Calculated properties

Crystal; Space group; System; Functional; Remark; Result; experimental value
C4 Hf1 Nb1 Ta2; Cmmm; -; DFT (LDA); -; average DOS within approximately ±0.2 eV of the Fermi level 0.320 states/eV per atom; -
Fe5 Mn1; P-3m1; under biaxial strain of +1.5% in the (0001) plane; DFT-PBEsol; -; cell volume per atom 11.0 Å^3/atom; -
CuBiS2; Pnma; +3.6% biaxial strain in the (001) plane; PET-OMat-S (machine-learned potential); -; "ΔE vs. the undeformed cell 10.19 meV atom⁻¹; mean in-plane stress (negative in compression) 1.969 GPa"; -
Ge1 N2 O1 Si1; Cc; [100] axis strained uniaxially by -2%; HSE06@PBE; -; computed bandgap 5.35 eV; -
Cd1 Hg1 S1 Te1; R3m; under biaxial strain of +0.75% in the (10-10) plane; DFT-PBE; -; computed bandgap 0.00 eV; -
Mo2 Nb1 Te8 Ti1; Pmm2; -; DFT-PBE; doubtful: it includes the strain energy of another functional's geometry; formation energy per atom -0.34 eV/atom; -
Al1 In1 N4 Sc2; P2/m; -; MACE-MPA-0 (machine-learned potential); -; lowest ω_opt(Γ) (< 0 if imaginary) 122.4 cm^-1; -
C2 Ta1 W1; R-3m; [1-100] axis strained uniaxially by +2.4%; DFT-PBE; -; cell volume per atom 11.0 Å^3/atom; -
HZO; Pmmn; (001)-plane biaxial strain: +2%, cell clamped out of plane; DFT-PBEsol; doubtful; mh* (harmonic average over directions) 1.396 m0; -
Al1 Bi2 O6 Ti1; I4/m; P = 12 GPa; PET-OMAD-S (machine-learned potential); -; cell volume per atom 10.7 Å^3/atom; -
wurtzite InN; P63mc; -; DFT-PBEsol; doubtful; "Voigt–Reuss–Hill shear modulus 51.27 GPa; Young's modulus E in the Hill approximation 136.6 GPa; elastic stiffness constant C11 210.6 GPa; elastic stiffness constant C12 110.7 GPa; elastic stiffness constant C13 88.99 GPa; elastic stiffness constant C33 219.8 GPa"; "C12 104 GPa (wurtzite, 300 K); InN (P63mc): C11 225 GPa (film, grazing-incidence inelastic x-ray scattering), C13 108 GPa (film, grazing-incidence inelastic x-ray scattering), C33 265 GPa (film, grazing-incidence inelastic x-ray scattering)"
Ga1 In1 P2; Cm; [100] axis strained uniaxially by +1.5%; PBE0@PBE; -; computed bandgap 2.06 eV; unstrained Ga0.5In0.5P (alloy, F-43m): band gap 1.9 eV (298 K, direct, random alloy (disordered Ga/In))
C8 Nb7 Ta1; P2/m; -; DFT-PBEsol; -; "length of lattice vector a 5.450 Å; unit-cell parameter b 3.142 Å; cell length c 10.43 Å; crystal density 8.752 g cm⁻³; ⟨dNN⟩ 2.220 Å; angle between the a and c axes of the conventional cell 99.97 deg"; -
Si2 Ta1 Ti1; Immm; under biaxial strain of +2% in the (010) plane; DFT-PBE; -; cell volume per atom 15.6 Å^3/atom; -
Ge9 Si1; R3m; [11-20] axis strained uniaxially by -1%; GFN1-xTB (tight binding); -; "ΔE vs. the undeformed cell 0.730 meV atom⁻¹; tension-positive uniaxial stress -0.963 GPa"; -
aluminum arsenide; -; -; DFT-PBE; -; computed bandgap 1.50 eV; band gap 2.15 eV (zincblende, 300 K, indirect, excitonic gap, photoluminescence)
ScNbP2; Pmc21; -; MS2; -; average DOS within approximately ±0.4 eV of the Fermi level 0.518 states/eV per atom; -
lithium hexafluorostannate; P-31m; [11-20] axis strained by +1%, remaining dimensions unchanged; DFT-PBE; without LO-TO splitting; ω_max(Γ) 528 cm^-1; -
Bi1 Sb1 Se1 Te2; -; two-dimensional (2D) nanosheet; hybrid DFT (HSE06); doubtful; ionisation energy 5.62 eV; -
Na3Cr3GeO8; P2/m; -1% uniaxial strain along [010]; DFT-PBEsol; -; "longest Cr bond length in the first coordination shell 2.007 Å; mean transverse normal strain 0.220 %"; -
HfSnSi2O8; I-4m2; -1% uniaxial strain along [001]; HSE06@PBE; -; computed bandgap 4.83 eV; -
Cr1 Cs1 O6 Te2; P63mc; -; DFT (r2SCAN); -; maximum atom-resolved spin moment 2.870 μ_B; -
Al1 As2 B3 N6; P3m1; -; PBEsol+D3(BJ); -; average DOS within approximately ±0.4 eV of the Fermi level 0.183 states/eV per atom; -
titanium dibromide; P-3m1; -; DFT (LDA); -; magnetic moment 0.00 μB/atom; -
Fe2CoNi2; I4mm; -; PET-OMat-S (machine-learned potential); -; "elastic stiffness constant C11 172.9 GPa; elastic stiffness constant C12 222.3 GPa; elastic stiffness constant C13 139.6 GPa; elastic stiffness constant C33 267.6 GPa; elastic stiffness constant C44 97.67 GPa"; -
Br5 Cr2 I1; -; two-dimensional (2D) nanosheet, biaxial in-plane strain ε = -2%; DFT-PBEsol; -; "maximum atom-resolved spin moment 2.732 μ_B; ΔE vs. the undeformed cell 4.752 meV atom⁻¹; mean in-plane stress (σxx + σyy)/2 (negative in compression) -0.904 N/m"; -
Au2 Bi1 In3; R3m; -; PET-OMAD-S (machine-learned potential); -; elastic stiffness constant C44 12.59 GPa; -
Hf3 S4 Se4 Ti1; P3m1; -; DFT-PBE; -; computed min. direct gap 0.262 eV; -
Cu3 Ni3 Sn2; R-3m; -; DFT (r2SCAN); -; average DOS within approximately ±0.2 eV of the Fermi level 0.431 states/eV per atom; -
Au2 Co1 Cu1 Pd2; Pm; under biaxial strain of -2% in the (001) plane; DFT-PBE; -; "longest Pd bond length in the first coordination shell 2.926 Å; εzz (z normal to the (001) plane) 1.808 %"; -
Al1 Ga5 P6; Cm; under biaxial strain of +2% in the (001) plane; PET-OMAD-S+D3(BJ) (machine-learned potential); -; "ΔE vs. the undeformed cell 8.743 meV atom⁻¹; mean in-plane stress (negative in compression) 3.478 GPa"; -
Au3 Fe3 O8; R32; under biaxial strain of -3% in the (0001) plane; DFT-PBE; -; magnetic moment 0.56 μB/atom; -